SrCd5Bi4 (space group P-3m1), -1% uniaxial strain along [11-20]
functional: r²SCAN
unit-cell parameter a: 4.769 angstrom
lattice constant c: 15.86 angstrom
density: 7.963 g/cm³
average nearest-neighbour interatomic distance: 3.047 angstrom
shortest bond length from Cd to its first coordination sphere: 2.973 angstrom
longest Cd bond length in the first coordination shell: 3.328 angstrom

C₁₄H₆Br₂O₂ (space group P1̄), under an applied pressure of 6 GPa
functional: rVV10
unit-cell parameter a: 6.451 angstrom
lattice constant b: 7.694 angstrom
lattice constant c: 10.72 angstrom
density: 2.670 g/cm³
average nearest-neighbour interatomic distance: 1.254 angstrom
shortest bond length from C to its first coordination sphere: 1.082 angstrom

zinc aluminum telluride (space group P4̄2m)
functional: HSE
unit-cell parameter a: 5.936 angstrom
lattice constant c: 6.114 angstrom
density: 4.854 g/cm³
average nearest-neighbour interatomic distance: 2.644 angstrom
observed: ZnAl2Te4 (I-4): density 4.9 g/cm³

Ga2ScAl3N4P2 (space group Cm)
functional: HSE
unit-cell parameter a: 17.69 angstrom
lattice constant b: 3.460 angstrom
lattice constant c: 5.619 angstrom
density: 3.702 g/cm³
average nearest-neighbour interatomic distance: 2.002 angstrom
β (conventional cell): 91.02 degrees

ZrSiS (space group P4/nmm), -2% biaxial strain in the (110) plane
functional: r²SCAN
unit-cell parameter a: 3.537 angstrom
lattice constant c: 7.944 angstrom
density: 5.061 g/cm³
average nearest-neighbour interatomic distance: 2.560 angstrom
shortest bond length from Si to its first coordination sphere: 2.464 angstrom
longest Si bond length in the first coordination shell: 2.786 angstrom
observed: unstrained ZrSiS (tetragonal PbFCl type, P4/nmm): a = 3.545, c = 8.058 Å (single crystal, 293 K, single-crystal X-ray diffraction); unstrained ZrSiS (tetragonal, P4/nmm): density 4.96 g/cm³ (calculated from X-ray cell)

Ag₃Au₈ (space group C2/m), under biaxial strain of -1.5% in the (001) plane
functional: r²SCAN
unit-cell parameter a: 9.101 angstrom
lattice constant b: 4.037 angstrom
lattice constant c: 10.74 angstrom
density: 16.54 g/cm³
average nearest-neighbour interatomic distance: 2.873 angstrom
shortest bond length from Ag to its first coordination sphere: 2.870 angstrom

ordered HfIrCoIn₀.₅Ga₀.₅ (space group P4̄m2), under biaxial strain of -1% in the (001) plane
functional: r²SCAN
unit-cell parameter a: 4.528 angstrom
lattice constant c: 5.976 angstrom
density: 14.15 g/cm³
average nearest-neighbour interatomic distance: 2.684 angstrom
shortest bond length from Ir to its first coordination sphere: 2.698 angstrom
longest Ir bond length in the first coordination shell: 3.203 angstrom

Cu₁₂NbTi₂ (space group I4/m), under an applied pressure of 5 GPa
functional: r²SCAN
unit-cell parameter a: 5.669 angstrom
lattice constant c: 11.34 angstrom
density: 8.670 g/cm³
average nearest-neighbour interatomic distance: 2.496 angstrom
shortest bond length from Cu to its first coordination sphere: 2.476 angstrom
longest Cu bond length in the first coordination shell: 2.676 angstrom

CoCu4Al7 (space group Cmm2)
functional: r²SCAN
unit-cell parameter a: 4.644 angstrom
lattice constant b: 8.347 angstrom
lattice constant c: 8.519 angstrom
density: 5.048 g/cm³
average nearest-neighbour interatomic distance: 2.404 angstrom
shortest bond length from Cu to its first coordination sphere: 2.322 angstrom

Ag₂S₃ (space group R3̄m), under an applied pressure of 2.5 GPa
functional: r²SCAN+D3(BJ)
unit-cell parameter a: 3.632 angstrom
lattice constant c: 22.45 angstrom
density: 6.059 g/cm³
average nearest-neighbour interatomic distance: 2.536 angstrom
shortest bond length from Ag to its first coordination sphere: 2.521 angstrom
longest Ag bond length in the first coordination shell: 2.596 angstrom

Co₂Ga₆Hf₂Zr (space group Pmmn)
functional: GGA-PBE
unit-cell parameter a: 5.368 angstrom
lattice constant b: 8.626 angstrom
lattice constant c: 7.630 angstrom

bismuth tungstate (space group C2/m), under uniaxial strain of -4.5% in the [010] direction
functional: r²SCAN
unit-cell parameter a: 16.56 angstrom
lattice constant b: 3.647 angstrom
lattice constant c: 8.430 angstrom
density: 9.325 g/cm³
average nearest-neighbour interatomic distance: 2.035 angstrom
shortest bond length from W to its first coordination sphere: 1.766 angstrom
observed: unstrained Bi2WO6 (Pca21): density 9.5 g/cm³